First-principles data

Within DFT (PBEsol), wurtzite GaN with La on 8.33% of the cation sites ((0001) film at 0% biaxial strain, one quasi-random Ga44La4N48 cell) (remark: not checked against measurements) is found to have a cell length a of 3.253 angstrom and a unit-cell parameter c of 5.254 angstrom.
Within DFT (PBEsol), Zn/Ti co-substituted AlN in the layered hexagonal phase, kept flat, with cation-site fractions of 25% and 25%, respectively (relaxed lattice parameters and positions (zero stress), one Al24Zn12Ti12N48 SQS, no configurational averaging) (remark: not checked against measurements) is found to have a cell length a of 3.374 angstrom and a unit-cell parameter c of 4.271 angstrom.
Within r²SCAN+rVV10, layered hexagonal phase of ZnO with a magnesium cation fraction of 16.7%, constrained to stay flat (on a wurtzite-phase (0001) template at -3% epitaxial strain, single quasirandom Zn40Mg8O48 supercell) (remark: not checked against measurements) is found to have a cell length a of 3.135 angstrom and a unit-cell parameter c of 5.439 angstrom.
Within DFT (LDA), perovskite-type GdScO3 ((001)-oriented film under -1% biaxial strain, space group P21/m, pseudocubic setting with a ≤ b) (remark: not checked against measurements) is found to have an a-axis length of 3.865 angstrom, a b-axis lattice constant of 3.865 angstrom, a c-axis length of 3.944 angstrom, a volume per formula unit of 58.83 Å3, an average M–X–M angle between connected octahedra of 141.2 deg and a maximum lattice angle deviation from 90° of 3.0 deg.
polar orthorhombic (Pca21) HfO2 with Ca on 3.12% of the cation sites and compensating vacancies on 1.56% of the O sites ((111) film at +3% biaxial strain, one quasi-random Hf31CaO63 cell) was studied in DFT (LDA) (remark: not checked against measurements), where its cell length a equals 5.243 angstrom, its b lattice parameter equals 5.046 angstrom and its unit-cell parameter c equals 5.060 angstrom.
Within DFT (LDA), layered hexagonal (held flat) AlN with B on 6.25% of the cation sites (stress-free, one quasi-random Al45B3N48 cell) (remark: not checked against measurements) is found to have a cell length a of 3.214 angstrom and a unit-cell parameter c of 4.195 angstrom.
Within DFT (PBEsol), layered hexagonal Al0.75Sc0.25N with Hf donors on 12.5% of the cation sublattice and compensating metal-site vacancies on 4.17% of it, flat layers imposed (relaxed lattice parameters and positions (zero stress), one Al28Sc12Hf6N48 SQS, no configurational averaging) (remark: not checked against measurements) is found to have a cell length a of 3.458 angstrom and a unit-cell parameter c of 4.332 angstrom.
cerium-doped ZrO2 in the polar Pca2_1 phase, Ce on 6.25% of cation sites ((111) film, biaxial strain ε = +1%, one quasi-random cation arrangement in a Zr30Ce2O64 cell) was studied in DFT (PBEsol) (remark: not checked against measurements), where its cell length a equals 5.294 angstrom, its b lattice parameter equals 5.100 angstrom and its unit-cell parameter c equals 5.116 angstrom.
Ga- and V-codoped o-Hf0.5Zr0.5O2 (Pca2₁), Ga at 9.38% and V at 9.38% of the cation sublattice (relaxed lattice parameters and positions (zero stress), one Hf13Zr13Ga3V3O64 SQS, no configurational averaging) was studied in DFT (PBEsol) (remark: not checked against measurements), where its cell length a equals 5.279 angstrom, its b lattice parameter equals 4.985 angstrom and its unit-cell parameter c equals 5.030 angstrom.
Within DFT (r2SCAN), Ti5Si3 (pentatitanium trisilicide) (P63/mcm) is found to have a cell length a of 7.444 angstrom and a c-axis length of 5.113 angstrom. In the lab, it shows a = 7.47, c = 5.16 Å (D8_8, Mn5Si3 type).
Within hybrid DFT (HSE06), wurtzite AlN with Ca on 16.7% of the cation sites and Zr on 16.7% of the cation sites (stress-free, one quasi-random Al32Ca8Zr8N48 cell) (remark: not checked against measurements) is found to have a cell length a of 3.307 angstrom and a unit-cell parameter c of 5.146 angstrom.
Sb-doped wurtzite AlN with Sb on 8.33% of cation sites (relaxed lattice parameters and positions (zero stress), one Al44Sb4N48 SQS, no configurational averaging) was studied in DFT (r2SCAN) (remark: not checked against measurements), where its cell length a equals 3.145 angstrom and its unit-cell parameter c equals 5.099 angstrom.
Within RPBE, ScAg2 (I4/mmm) is found to have a cell length a of 3.612 angstrom and a c-axis length of 9.088 angstrom. When ScAg2 (I4/mmm) is measured, a = 3.519, c = 8.992 Å (MoSi2 type).
Within DFT (LDA), layered hexagonal phase of Ga0.75Sc0.25N with an yttrium cation fraction of 16.7%, constrained to stay flat (relaxed lattice parameters and positions (zero stress), one Ga28Sc12Y8N48 SQS, no configurational averaging) (remark: not checked against measurements) is found to have a cell length a of 3.502 angstrom and a unit-cell parameter c of 4.578 angstrom.
Ca/Ta co-substituted AlN in the layered hexagonal phase, kept flat, with cation-site fractions of 25% and 12.5%, respectively (relaxed lattice parameters and positions (zero stress), one Al30Ca12Ta6N48 SQS, no configurational averaging) was studied in DFT (PBEsol) (remark: not checked against measurements), where its cell length a equals 3.544 angstrom and its unit-cell parameter c equals 4.327 angstrom.
Within DFT (LDA), polar orthorhombic (Pca21) ZrO2 with Al on 6.25% of the cation sites and compensating vacancies on 1.56% of the O sites ((001) film at 0% biaxial strain, one quasi-random Zr30Al2O63 cell) (remark: not checked against measurements) is found to have a cell length a of 5.190 angstrom, a b lattice parameter of 5.000 angstrom and a unit-cell parameter c of 5.018 angstrom.
zinc blende Al0.83Sc0.17N with O on 6.25% of the anion sites and compensating vacancies on 2.08% of the cation sites (stress-free, one quasi-random Al39Sc8N45O3 cell) was studied in DFT (PBEsol) (remark: not checked against measurements), where its cell length a equals 4.453 angstrom.
Within DFT (PBEsol), zinc blende Al0.75Sc0.25N with Be on 12.5% of the cation sites and compensating vacancies on 4.17% of the N sites (stress-free, one quasi-random Al30Sc12Be6N46 cell) (remark: not checked against measurements) is found to have a cell length a of 4.465 angstrom.
polar orthorhombic (Pca21) Hf0.5Zr0.5O2 with Y on 6.25% of the cation sites and compensating vacancies on 1.56% of the O sites ((111) film, biaxial strain ε = 0%, one quasi-random cation arrangement in a Hf15Zr15Y2O63 cell) was studied in DFT (r2SCAN) (remark: not checked against measurements), where its cell length a equals 5.271 angstrom, its b lattice parameter equals 5.069 angstrom and its unit-cell parameter c equals 5.113 angstrom.
Within DFT (r2SCAN), polar orthorhombic (Pca21) ZrO2 with Sc on 6.25% of the cation sites and compensating vacancies on 1.56% of the O sites ((111) film, biaxial strain ε = -2%, one quasi-random cation arrangement in a Zr30Sc2O63 cell) (remark: not checked against measurements) is found to have a cell length a of 5.226 angstrom, a b lattice parameter of 5.032 angstrom and a unit-cell parameter c of 5.085 angstrom.
Within r²SCAN+rVV10, La-doped zinc-blende Al0.75Sc0.25N (16.7% of cations replaced) (relaxed lattice parameters and positions (zero stress), one Al28Sc12La8N48 SQS, no configurational averaging) (remark: not checked against measurements) is found to have a cell length a of 4.668 angstrom.
Within DFT (r2SCAN), Ta5Ni4P4 (I4/m) is found to have a cell length a of 9.890 angstrom and a c-axis length of 3.502 angstrom.
polar orthorhombic (Pca21) Hf0.5Zr0.5O2 with Y on 12.5% of the cation sites and compensating vacancies on 3.12% of the O sites ((111) film, biaxial strain ε = +2%, one quasi-random cation arrangement in a Hf14Zr14Y4O62 cell) was studied in DFT (r2SCAN) (remark: not checked against measurements; the polar phase is strongly distorted), where its cell length a equals 5.296 angstrom, its b lattice parameter equals 5.137 angstrom and its unit-cell parameter c equals 5.164 angstrom.
Within DFT (PBEsol), CaNi2P2 (I4/mmm) is found to have a cell length a of 3.8613 angstrom and a c-axis length of 9.2613 angstrom. As measured, it has a = 3.916, c = 9.363 Å.
Within DFT (LDA), Y-substituted SrHfO3 perovskite (2 Y replacing Hf, 1 O vacancy, 8-f.u. cell) (lowest-energy configuration found, zero stress, space group Pm, pseudocubic axes with a ≤ b ≤ c) (remark: not checked against measurements) is found to have an a-axis length of 4.045 angstrom, a b-axis lattice constant of 4.079 angstrom, a c-axis length of 4.089 angstrom, a volume per formula unit of 67.46 Å3, an average M–X–M angle between connected octahedra of 153.6 deg and a maximum lattice angle deviation from 90° of 0.7 deg.
Within r²SCAN+rVV10, layered hexagonal (held flat) Al0.67Sc0.33N with Y on 2.08% of the cation sites (stress-free, one quasi-random Al31Sc16YN48 cell) (remark: not checked against measurements) is found to have a cell length a of 3.446 angstrom and a unit-cell parameter c of 4.296 angstrom.
a rutile-type TiO2–SnO2 superlattice with (110) interfaces (layers alternately 2 and 2 cation planes thick, unstressed P-1 cell, parent rutile coordinate system with a ≤ b) was studied in DFT (LDA) (remark: not checked against measurements), where its a-axis length equals 4.656 angstrom, its b-axis lattice constant equals 4.665 angstrom, its c-axis length equals 3.063 angstrom, its volume per formula unit equals 33.26 Å3 and its maximum lattice angle deviation from 90° equals 0.9 deg.
the (21-30)-plane 180° domain wall of wz-Al0.750Sc0.250N (IDB* with kinks 2.5 u.c. apart, migration step = shift of the existing kinks, one random sample, N = 216 sites) was studied in r²SCAN+rVV10, where its a (single domain) equals 3.214 angstrom and its c-axis lattice parameter (single domain) equals 5.028 angstrom.
RP Ba2TiO4 ((001) epilayer, biaxial strain -2%, SG I4/mmm, ideal R-P axes, a ≤ b) was studied in DFT (LDA) (remark: not checked against measurements), where its a-axis length equals 3.865 angstrom, its b-axis lattice constant equals 3.865 angstrom, its c-axis length equals 13.300 angstrom, its volume per formula unit equals 99.32 Å3 and its average M–X–M angle between connected octahedra equals 180.0 deg.
Within DFT (PBEsol), W (tungsten) is found to have a cell length a of 3.154 angstrom. In experiments on W (Im-3m), a = 3.16 Å (bcc, 298 K).
layered hexagonal phase of AlN with a scandium cation fraction of 50%, constrained to stay flat (on a wurtzite-phase (0001) template at +2% epitaxial strain, single quasirandom Al24Sc24N48 supercell) was studied in r²SCAN+rVV10 (remark: not checked against measurements), where its cell length a equals 3.452 angstrom and its unit-cell parameter c equals 4.387 angstrom.
Zn/Zr co-substituted GaN in the layered hexagonal phase, kept flat, with cation-site fractions of 25% and 25%, respectively (relaxed lattice parameters and positions (zero stress), one Ga24Zn12Zr12N48 SQS, no configurational averaging) was studied in DFT (LDA) (remark: not checked against measurements), where its cell length a equals 3.417 angstrom and its unit-cell parameter c equals 4.634 angstrom.